crystal, space group, case, measured, theory, result
TiCuAl2, P4/mmm, -, -, DFT-PBEsol, lattice parameter a 2.848 angstrom; cell length c 7.044 angstrom; ρ 4.807 g/cm³; average nearest-neighbor distance 2.620 angstrom
sodium hexafluoroantimonate(V), Fm-3m, at 3 GPa, NaSbF6 (Fm-3m) at ambient pressure: a = 8.203 Å, DFT-r2SCAN, lattice parameter a 8.058 angstrom; ρ 3.285 g/cm³; average nearest-neighbor distance 1.915 angstrom; minimum first-shell distance around F 1.882 angstrom; d_max from F to its first coordination shell 1.882 angstrom
Pt2Al3, P-3m1, -, "a = 4.207, c = 5.173 Å (Ni2Al3 type, powder XRD with LaB6 standard); Pt2Al3 (phase not stated): density = 9.862 g/cm³ (phase stable below 1794 K, X-ray)", DFT-PBEsol, lattice parameter a 4.203 angstrom; cell length c 5.187 angstrom; ρ 9.857 g/cm³; average nearest-neighbor distance 2.515 angstrom
Ga3P2As, I-4m2, -, -, DFT-PBEsol, lattice parameter a 3.897 angstrom; cell length c 16.52 angstrom; ρ 4.582 g/cm³; average nearest-neighbor distance 2.376 angstrom
boron nitride, P-6m2, -4.5% biaxial strain in the (0001) plane, "unstrained BN (cubic (β), F-43m): density = 3.48 g/cm³; unstrained BN (α-BN, graphite type, P-6m2): a = 2.504, c = 6.674 Å", rev-vdW-DF2, lattice parameter a 2.399 angstrom; ρ 2.543 g/cm³; average nearest-neighbor distance 1.385 angstrom; minimum first-shell distance around B 1.385 angstrom; d_max from B to its first coordination shell 1.385 angstrom; out-of-plane strain normal to (0001) -0.253 %
dolomite CaMgC2O6, -, at 3 GPa, "CaMgC2O6 (dolomite, R-3) at ambient pressure: a = 4.807, c = 16.002 Å (297 K), density = 2.84 g/cm³ (298 K, approximate)", DFT-PBEsol, lattice parameter a 4.790 angstrom; cell length c 15.56 angstrom; ρ 2.971 g/cm³; average nearest-neighbor distance 1.472 angstrom; minimum first-shell distance around Ca 2.341 angstrom; d_max from Ca to its first coordination shell 2.341 angstrom
rock-salt YS, Fm-3m, at 1 GPa, "YS (NaCl type, Fm-3m) at ambient pressure: a = 5.466 Å; YS (cubic, Fm-3m) at ambient pressure: density = 4.92 g/cm³", DFT-PBEsol, lattice parameter a 5.441 angstrom; ρ 4.989 g/cm³; average nearest-neighbor distance 2.720 angstrom; minimum first-shell distance around S 2.720 angstrom; d_max from S to its first coordination shell 2.720 angstrom; volume change -0.932 %
B32 lithium aluminide, -, at 20 GPa, "LiAl (δ, Fd-3m) at ambient pressure: a = 6.38 Å (precipitate in Al-Li alloys); LiAl (δ, cubic, Fd-3m) at ambient pressure: density = 1.725 g/cm³", DFT-PBEsol, lattice parameter a 5.817 angstrom; ρ 2.289 g/cm³; average nearest-neighbor distance 2.519 angstrom; minimum first-shell distance around Al 2.519 angstrom; d_max from Al to its first coordination shell 2.519 angstrom; volume change -22.00 %